| Compound | Space group | System | Method | Result | experiment |
|---|---|---|---|---|---|
| monoclinic K2GeTe4 | #14 | - | r²SCAN | calculated minimum direct band gap 1.42 eV | - |
| rhombohedral Ti8C5 | #166 | - | PBEsol | net magnetization 0.00 Bohr magnetons per atom | - |
| tetragonal KMgP | #129 | - | HSE06 | calculated bandgap 2.50 eV | - |
| Sr5P8 | C2/m | - | HSE06 | calculated bandgap 1.83 eV | - |
| tetragonal GeSiO4 | #82 | - | HSE06 | calculated minimum direct band gap 6.83 eV | - |
| Ca2GaGeN | P21/m | - | r²SCAN | rigidity modulus 43 GPa; modulus of elasticity 104 GPa | - |
| thortveitite-type dicalcium diarsenate | - | - | HSE06 with spin-orbit coupling where it matters, averaged at 300 K, over all directions | direction-averaged hole mass from HSE06 3.06 m0 | - |
| Al5As3Se3 | Cm | carriers: both | a thermal average over PBEsol's bands (fitted to HSE06's, with spin-orbit coupling) | hole conductivity effective mass (HSE06 bands) 0.946 m0 | - |
| kyawthuite (bismuth antimonate) | - | - | r²SCANh | electronic part of the relative permittivity (εel) 4.67; lowest optical phonon frequency at Γ 60 1/cm; highest phonon frequency at Γ with the non-analytical term correction 800 1/cm | - |
| tetragonal BaMg4Si3 | #123 | - | r²SCAN | net magnetization 0.00 Bohr magnetons per atom | - |
| Mg2HgZn2Se5 | C2 | temperature: 300, grain: 20 | r²SCAN | κL along the highest-κ direction at 300 K (r2SCAN, BTE) 2.77 W/(m K); Tr(κL)/3 of the isotopically pure material at 300 K (BTE, r2SCAN functional) 2.56 W/(m K); 4-phonon to total scattering rate ratio for heat-carrying modes (phonon BTE, r2SCAN, 300 K) 21.4 %; phonon mean free path at which the normalized cumulative κL reaches 0.5 (BTE with r2SCAN, T = 300 K) 111.1 nm; BTE-calculated LTC along the a axis at 300 K using r2SCAN 2.69 W/(m K); component of the lattice thermal conductivity tensor along b at 300 K (DFT-r2SCAN, BTE) 2.29 W/(m K) | - |
| monoclinic K3NaCr2O8 | - | - | HSE06 | calculated bandgap 4.46 eV | - |
| monoclinic Zn2SnGeN4 | #7 | - | r²SCAN | compression modulus 167 GPa | - |
| (010) orthorhombic CaTi2SnO6 surface | #38 | - | r²SCAN | surface energy γ 0.99 J/m2 | - |
| Ba3Ir2O9 | R-3c | double counting: following, kelvin: 600 | r²SCAN+DMFT at 600 K | magnetic-ion character at the poorer band edge in DMFT, set to 0 if gapless or if a wide band determines the gap 0.00 % | - |
| wurtz-stannite AgCd2GaS4 | - | - | r²SCAN | BTE-calculated LTC along the a axis at 300 K using r2SCAN 1.95 W/(m K); component of the lattice thermal conductivity tensor along b at 300 K (DFT-r2SCAN, BTE) 1.81 W/(m K); κph ∥ c (300 K, BTE, r2SCAN) 2.03 W/(m K); phonon mean free path at which the normalized cumulative κL reaches 0.5 (BTE with r2SCAN, T = 300 K) 85.1 nm; Tr(κL)/3 of the isotopically pure material at 300 K (BTE, r2SCAN functional) 1.94 W/(m K); 4-phonon to total scattering rate ratio for heat-carrying modes (phonon BTE, r2SCAN, 300 K) 24.9 % | - |
| CrNi9Ge2 | P4/mmm | - | r²SCAN | crystal density 9.14 g/cm^3; decomposition energy (negative if stable) 18 meV atom⁻¹; cohesive energy 4.57 eV per atom; N(EF) 0.64 per eV per atom | - |
| orthorhombic Ag2GeS3 | #36 | - | HSE06 | calculated bandgap 1.65 eV | band gap 2.04 eV (powder, UV-vis diffuse reflectance) |
| rhombohedral tetraaluminium tricarbide | #166 | - | Boltzmann equation in r²SCAN+rVV10 | off-diagonal share of the lattice thermal conductivity at 300 K from r2SCAN Boltzmann transport 1.16 %; max/min LTC anisotropy at 300 K (DFT-r2SCAN + BTE) 1.02; lattice thermal conductivity along the least conductive direction at 300 K (BTE, r2SCAN) 28.82 W/(m K); r2SCAN BTE mode-averaged phonon linewidth normalized by frequency at 300 K 1.17 %; orientation-averaged phonon thermal conductivity at 300 K from r²SCAN Boltzmann transport calculations 29.28 W/(m K); mean phonon thermal conductivity κph at 300 K and 20 nm grain size calculated using r2SCAN with van der Waals corrections 9.84 W/(m K) | - |
| trigonal PbPt2Te3 | #164 | - | rev-vdW-DF2 | calculated bandgap 0.00 eV | - |
| orthorhombic Pt3Cu4Zn | #47 | - | r²SCAN | crystal density 14.24 g/cm^3; cohesive energy 4.53 eV per atom; N(EF) 0.379 per eV per atom | - |
| (301) orthorhombic MgNiGe surface | #62 | no spin | r²SCAN | workfunction 4.08 eV | - |
| tetragonal NaNdMo2O8 | #82 | - | r²SCAN | high-frequency dielectric constant ε∞ (r2SCAN) 3.83 | - |
| monoclinic thorium tritelluride (ThTe3) | #11 | (001)-oriented surface | r²SCAN+rVV10 | surface energy γ 0.15 J/m2 | - |